With HSE06 hybrid DFT, we obtain for tetragonal platinum silver silicide (Pt5AgSi) (P4/mmm) a density of states within about 0.2 eV of the Fermi level of 0.606 states/eV per atom.
Calculations on tetragonal Nb-Mo-Zn compound Nb2MoZn (P4/mmm) (uniaxial [110] strain of -0.75%) with r2SCAN meta-GGA yield a density of states within about 0.2 eV of the Fermi level of 0.450 states/eV per atom, an energy relative to the unstrained cell of 0.611 meV/atom and a uniaxial stress, positive in tension of -1.645 GPa.
Calculations on cubic Y3SiC (Pm-3m) with DFT (PBEsol) yield a density of states within about 0.2 eV of the Fermi level of 0.409 states/eV per atom, a shear modulus (Hill average) of 68.58 GPa, a Young's modulus (Hill average) of 164.6 GPa, an elastic constant C11 of 212.6 GPa, an elastic constant C12 of 30.93 GPa and an elastic constant C44 of 56.74 GPa.
With DFT-LDA, we obtain for tetragonal LaMo2B2N (I4/mmm) a density of states within about 0.2 eV of the Fermi level of 0.350 states/eV per atom.
With DFT-LDA, we obtain for tetragonal CdCuOS (P4/nmm) a density of states within about 0.2 eV of the Fermi level of 0.331 states/eV per atom.
With r²SCAN+D3(BJ)-ATM+SOC, we obtain for Nb3CuN (Pm-3m) a density of states within about 0.2 eV of the Fermi level of 0.844 states/eV per atom.
With MS2, we obtain for tetragonal Sc-Hf-Pd compound Sc2HfPd (P4/mmm) a density of states within about 0.2 eV of the Fermi level of 1.126 states/eV per atom and a mean Fermi velocity of 2.971 10⁵ m/s.
Calculations on cubic Pt3Al ((110)-plane biaxial strain: +1.6%) with optB86b-vdW yield a density of states within about 0.2 eV of the Fermi level of 0.704 states/eV per atom, a mean Fermi velocity of 3.778 10⁵ m/s, an energy relative to the unstrained cell of 9.433 meV/atom and a mean in-plane stress, positive in tension of 6.201 GPa.
Calculations on 2H-VSe2 (P63/mmc) with DFT (PBEsol) (remark: doubtful) yield a density of states within about 0.2 eV of the Fermi level of 0.344 states/eV per atom.
Calculations on tetragonal Mg-Zr-Cu compound Mg2Zr3Cu (P4/mmm) with HSE06 hybrid DFT yield a density of states within about 0.2 eV of the Fermi level of 0.896 states/eV per atom.
With WC, we obtain for cubic Ta-Nb-V compound TaNbV4 (F-43m) (remark: doubtful: the average over energy may be far from the value at the Fermi level itself, and can even change the other way) a density of states within about 0.2 eV of the Fermi level of 1.505 states/eV per atom.
With DFT (PBEsol), we obtain for SrRhGe3 (I4mm) (at 7.5 GPa) a density of states within about 0.2 eV of the Fermi level of 0.324 states/eV per atom.
Calculations on hexagonal Mg-Ga compound MgGa2 (P6/mmm) with DFT-LDA yield a density of states within about 0.2 eV of the Fermi level of 0.343 states/eV per atom.
With r2SCAN meta-GGA, we obtain for tetragonal Rh-Cu-Al compound Rh2CuAl (P4/mmm) a density of states within about 0.2 eV of the Fermi level of 0.950 states/eV per atom and a mean Fermi velocity of 2.962 10⁵ m/s.
Calculations on hexagonal niobium phosphide (Nb2P3) (P-6m2) with rev-vdW-DF2 yield a density of states within about 0.2 eV of the Fermi level of 0.603 states/eV per atom.
Calculations on SnAgSb (P4/nmm) with r2SCAN meta-GGA yield a density of states within about 0.2 eV of the Fermi level of 0.313 states/eV per atom.
With rev-vdW-DF2, we obtain for rhombohedral PbSi3Ge4 (R3m) a density of states within about 0.2 eV of the Fermi level of 0.139 states/eV per atom.
With TPSS, we obtain for ZrMo2SiC4 (P3m1) (+1% biaxial strain in the (10-10) plane) a density of states within about 0.2 eV of the Fermi level of 0.336 states/eV per atom.
With SOGGA, we obtain for RhPdZnAl (P4mm) a density of states within about 0.2 eV of the Fermi level of 0.298 states/eV per atom, a mean Fermi velocity of 6.002 10⁵ m/s, a shear modulus (Hill average) of 71.69 GPa, a Young's modulus (Hill average) of 191.4 GPa, an elastic constant C11 of 242.4 GPa and an elastic constant C12 of 175.4 GPa.
Calculations on cubic Ti-Cu-Zn compound TiCu2Zn (F-43m) with WC yield a density of states within about 0.2 eV of the Fermi level of 0.426 states/eV per atom and a mean Fermi velocity of 3.863 10⁵ m/s.
With HISS, we obtain for CuGeSbTe (R3m) a density of states within about 0.2 eV of the Fermi level of 0.062 states/eV per atom.
With OFR2, we obtain for monoclinic cadmium tin zinc telluride (CdSnZn2Te4) (C2/m) ((010)-plane biaxial strain: +3%) a density of states within about 0.2 eV of the Fermi level of 0.171 states/eV per atom.
Calculations on cubic Ag-Co-Sn compound AgCo4Sn (F-43m) with TM yield a density of states within about 0.2 eV of the Fermi level of 1.258 states/eV per atom, a spin polarisation near the Fermi level of -60.09 % and a largest spin moment on one atom of 1.664 μB.
With HSE06 hybrid DFT, we obtain for AlB2-type TiB2 (P6/mmm) ((10-10)-plane biaxial strain: +1.2%) a density of states within about 0.2 eV of the Fermi level of 0.103 states/eV per atom, an energy relative to the unstrained cell of 5.005 meV/atom and a mean in-plane stress, positive in tension of 7.781 GPa.
Calculations on cubic Mn-Pt compound Mn3Pt (Pm-3m) ((110)-plane biaxial strain: +3%) with MVS yield a density of states within about 0.2 eV of the Fermi level of 0.818 states/eV per atom, a mean Fermi velocity of 3.358 10⁵ m/s, a spin polarisation near the Fermi level of -46.71 % and a largest spin moment on one atom of 3.574 μB. Experiment gives Mn3Pt (Pm-3m) an ordered moment of 3 μB (for Mn, give or take 0.3, at 77 K, by neutron diffraction, on a powder).
With DFT-LDA, we obtain for monoclinic P2SSe2 (C2/m) (same cell size and shape as As2SSe2) a density of states within about 0.2 eV of the Fermi level of 0.100 states/eV per atom.
With r²SCAN+rVV10, we obtain for In2TiAlSb2P2 (P1) a density of states within about 0.2 eV of the Fermi level of 0.146 states/eV per atom, a spin polarisation near the Fermi level of 99.87 % and a largest spin moment on one atom of 0.827 μB.
Calculations on rhombohedral Mg-La-Ag compound MgLaAg2 (R-3m) with HSE06 hybrid DFT yield a density of states within about 0.2 eV of the Fermi level of 0.708 states/eV per atom and a mean Fermi velocity of 5.668 10⁵ m/s.
With vdW-DF2, we obtain for rhombohedral Ta-Mo compound Ta5Mo2 (R-3m) a density of states within about 0.2 eV of the Fermi level of 1.081 states/eV per atom.
With r2SCAN meta-GGA, we obtain for rhombohedral silver indium selenide (AgInSe2) (R-3m) (uniaxial [1-100] strain of +0.75%) a density of states within about 0.2 eV of the Fermi level of 0.213 states/eV per atom, a mean Fermi velocity of 3.466 10⁵ m/s, an energy relative to the unstrained cell of 0.297 meV/atom and a uniaxial stress, positive in tension of 0.585 GPa.
Calculations on rhombohedral tungsten gallium carbide (W2GaC) (R3m) ((0001)-plane biaxial strain: -1.2%) with r2SCAN meta-GGA yield a density of states within about 0.2 eV of the Fermi level of 0.555 states/eV per atom, a mean Fermi velocity of 4.101 10⁵ m/s, an energy relative to the unstrained cell of 0.915 meV/atom and a mean in-plane stress, positive in tension of -0.016 GPa.
Calculations on tetragonal Ag-Zn-In compound Ag3ZnIn2 (P4/mmm) (same cell size and shape as Mg3ZnIn2) with rMS-RPBEl yield a density of states within about 0.2 eV of the Fermi level of 0.326 states/eV per atom.